Simulation summary

crystal & symmetry & case & functional & remark & result & experimental value \\
\hline
AlN(110) slab & F-43m & 7.7 Å thick & HSE06@PBE & - & calculated lowest direct band-gap energy E$_{dir}$ 4.030 eV & AlN (F-43m): smallest direct gap 5.93 eV (film, spectroscopic ellipsometry) \\
infinite-layer CaCuO$_{2}$ & - & substitutional bismuth on the copper site, 1/8 substitution & r2SCAN+SOC & - & density of electronic states g(E) within roughly 0.4 eV on either side of the Fermi level 0.159 states/eV per atom & - \\
Co2CuAuIn3Al3 & Pm & - & LDA & doubtful: it includes the strain energy of another functional's geometry & excess enthalpy over a mechanical mixture of Pm Co$_{2}$Au$_{2}$In$_{3}$Al$_{3}$ and Pm Co$_{2}$Cu$_{2}$In$_{3}$Al$_{3}$ 27.15 meV atom⁻¹ & - \\
Mn3Ir & P63/mmc & (10-10) surface, 8.8 Å film & revPBE & doubtful: it includes the strain energy of another functional's geometry & specific surface energy 2.55 J/m^2 & - \\
B2 RuAl & Pm-3m & - & PBEsol & doubtful: it includes the strain energy of another functional's geometry & formation energy per atom -0.61 eV per atom & formation enthalpy -124.1 kJ/mol (powder, direct synthesis calorimetry) \\
Sb$_{3}$GaSe$_{4}$Te$_{2}$ & Cm & - & r2SCAN+D3(BJ) & - & calculated band gap E$_{g}$ 0.30 eV & - \\
TaWAl$_{10}$ & P312 & neutral aluminum vacancy (site 1 of 5), 36-atom host supercell, chemical potentials taken from the elemental phases & MACE-MPA-0 (machine-learned potential) & - & energy of formation 1.78 eV & - \\
WSSe & R3m & substitutional tellurium on the sulfur site, 1/12 substitution & PBE+D3(BJ) & - & a 3.233 angstrom; c 18.90 angstrom; mean dopant-site bond length (CN = 3) 2.697 angstrom; relative change in volume per atom 2.296 % & - \\
K$_{2}$PdCl$_{4}$ & P4/mmm & substitutional bismuth on the palladium site, 1/4 substitution & PBEsol & - & ΔE$_{sub}$ -0.27 eV & - \\
ordered MgS$_{0.5}$Se$_{0.5}$ & P3m1 & substitutional phosphorus on the selenium site (site 1 of 2), 1/8 substitution & PBE & - & ΔE$_{sub}$ 2.84 eV & - \\
TiSi$_{5}$C$_{6}$ & P3m1 & substitutional phosphorus on the silicon site (site 1 of 5), 6.67% P-doped & PBEsol & - & a 3.101 angstrom; c 15.44 angstrom; mean dopant-site bond length (CN = 4) 1.827 angstrom; relative change in volume per atom -0.372 % & - \\
B1 PbSe(110) slab & - & 11.0 Å thick & HSE06 & - & calculated lowest direct band-gap energy E$_{dir}$ 0.665 eV & bulk PbSe (rocksalt, Fm-3m): smallest direct gap 0.29 eV (300 K) \\